DFT results

compound  symmetry  system  measured  method  remark  result
Cd₄Se₃S  P4̄3m, no. 215  -  CdSe0.75S0.25 (alloy, P63mc): refractive index = 2.38 (film, transmission)  DFT-PBEsol  doubtful  mean high-frequency relative permittivity 8.898; orientationally averaged refractive index in the long-wavelength limit 2.983
InCrO₃ (indium chromium oxide)  R3̄, no. 148  (0001) surface plane, 9.4 Å thick layer  -  DFT (r2SCAN)  -  ionisation energy 4.6 eV
InAl₃P₂As₂  P1, no. 1  neutral v_{Al} defect (site 1 of 3), 32-atom host supercell, chemical potentials taken from the elemental phases  -  SevenNet-l3i5 (machine-learned potential)  doubtful  defect formation energy 2.7 eV
VNi2Al  Fm-3m  (110) surface, 6.1 Å film  -  DFT (LDA)  -  work function 4.7 eV